First-principles data

## CuFeO2 [P41]
r2SCAN meta-GGA results
net magnetic moment: 0.00 μB per atom
measured: CuFeO2 (delafossite, rhombohedral, R-3m): saturation moment per atom 1.25 μB (powder, in a saturating field, 8 K, pulsed-field magnetization)

## TbRh2Si2 [I4/mmm]
DFT (PBE) results
remark: 4f moments left out
net magnetic moment: 0.00 μB per atom
measured: saturation moment per atom 1.81 μB (single crystal, in a saturating field, 4.2 K, extraction magnetometry)

## LaSbBr₆ [P3, trigonal]
r2SCAN meta-GGA results
net magnetic moment: 0.00 μB per atom

## Na2Ga4O7 [P-3]
r2SCAN meta-GGA results
net magnetic moment: 0.00 μB per atom

## TlLu2AsS2 [P-3m1]
rev-vdW-DF2 results
net magnetic moment: 0.00 μB per atom

## α-PbO2 [Pbcn]
DFT (PBE) results
net magnetic moment: 0.00 μB per atom

## HfZnGa₃ [P4/mmm, tetragonal]
DFT (PBE) results
net magnetic moment: 0.00 μB per atom

## Li₄SnS₄ [P4₂/nmc, tetragonal]
DFT (PBEsol) results
net magnetic moment: 0.00 μB per atom

## RbPoF₅ [Ima2, orthorhombic]
r2SCAN meta-GGA results
net magnetic moment: 0.00 μB per atom

## KBS₂ [Immm, orthorhombic]
r2SCAN+rVV10 results
net magnetic moment: 0.00 μB per atom

## PmO(NO₃) [Pmmn, orthorhombic]
rev-vdW-DF2 results
remark: 4f moments left out
net magnetic moment: 0.00 μB per atom

## Mn4FeIr [Cmmm]
r2SCAN meta-GGA results
net magnetic moment: 0.00 μB per atom

## w-BN [P6₃mc, hexagonal]
vdW-DF-cx results
net magnetic moment: 0.00 μB per atom

## Cs₂KBiF₆ [I4/m, tetragonal]
r2SCAN+rVV10 results
net magnetic moment: 0.00 μB per atom

## NaOs₃O₉ [P3̄m1, trigonal]
r2SCAN meta-GGA results
net magnetic moment: 0.00 μB per atom

## CaTi₂O₂(AsO₄)₂ [Fdd2, orthorhombic]
r2SCAN meta-GGA results
net magnetic moment: 0.00 μB per atom

## LiMnRuBr₆ [R3, rhombohedral]
r2SCAN+U+rVV10 results
net magnetic moment: 0.44 μB per atom

## Fe2Hf5O13 [P2/m]
DFT (PBE) results
net magnetic moment: 0.00 μB per atom

## antiperovskite La₃InN
DFT (PBE) results
net magnetic moment: 0.00 μB per atom

## Fe₃Ge [Fm3̄m, cubic]
r2SCAN meta-GGA results
net magnetic moment: 1.79 μB per atom
measured: saturation moment per atom 1.323 μB (saturation magnetisation)

## Ba₂MgZn₃Bi₄ [P4̄m2, tetragonal]
DFT (PBE) results
net magnetic moment: 0.00 μB per atom

## LaB2O4Cl [P-1]
DFT (PBE) results
net magnetic moment: 0.00 μB per atom

## GdNiSi [P6̄m2, hexagonal]
r2SCAN meta-GGA results
net magnetic moment: 2.46 μB per atom

## FePdPt [P4/mmm]
r2SCAN meta-GGA results
net magnetic moment: 1.34 μB per atom